{"formula": "Ag2Fe3TeO8", "sg": "P-1", "xc": "DFT (r2SCAN)", "largest spin moment on one atom [μB]": 4.040}
{"formula": "IrCdSr3O6", "sg": "R-3c", "case": "+1.6% biaxial strain in the (0001) plane, other dimensions held", "xc": "DFT (LDA)", "largest spin moment on one atom [μB]": 0.344, "mean in-plane stress, positive in tension [GPa]": 4.182}
{"formula": "SnVS2Se2", "sg": "P3m1", "xc": "PBE+D3(BJ)", "largest spin moment on one atom [μB]": 1.136}
{"formula": "NbCoBa4O8", "sg": "Cmmm", "xc": "PBE+U", "largest spin moment on one atom [μB]": 3.060}
{"formula": "karelianite (vanadium(III) oxide)", "case": "+2.4% uniaxial strain along [0001]", "experimental value": "unstrained V2O3 (R-3c): ordered moment = 1.2 μB (for V)", "xc": "DFT (PBEsol)", "largest spin moment on one atom [μB]": 0.797, "energy relative to the unstrained cell [meV/atom]": 4.733, "uniaxial stress, positive in tension [GPa]": 6.858}
{"formula": "HfVO4", "sg": "Cmmm", "case": "at 8 GPa", "xc": "PBE+U", "largest spin moment on one atom [μB]": 1.020}
{"formula": "MnCl2 (manganese chloride)", "sg": "C2/m", "xc": "LDA+U", "largest spin moment on one atom [μB]": 4.584}
{"formula": "MnPO3", "case": "2D form", "xc": "WC", "remark": "not the ground state", "largest spin moment on one atom [μB]": 4.537}
{"formula": "CuMg6O7", "sg": "R-3m", "xc": "DFT (PBEsol)", "largest spin moment on one atom [μB]": 0.624}
{"formula": "MnBaSb2", "sg": "I4/mmm", "case": "+1.5% uniaxial strain along [001], other dimensions held", "experimental value": "MnBaSb2 (I4/mmm): ordered moment = 3.95 μB (for Mn, at 4 K, by neutron diffraction, on a single crystal)", "xc": "DFT (PBEsol)", "largest spin moment on one atom [μB]": 3.634, "energy relative to the unstrained cell [meV/atom]": 1.205, "uniaxial stress, positive in tension [GPa]": 0.888}
{"formula": "FeMnSr2O6", "sg": "P4/mmm", "xc": "HSEsol", "largest spin moment on one atom [μB]": 3.566}
{"formula": "RbFeCl4 (rubidium tetrachloroferrate(III))", "sg": "P4/mmm", "xc": "hybrid DFT (HSE06)", "largest spin moment on one atom [μB]": 3.999}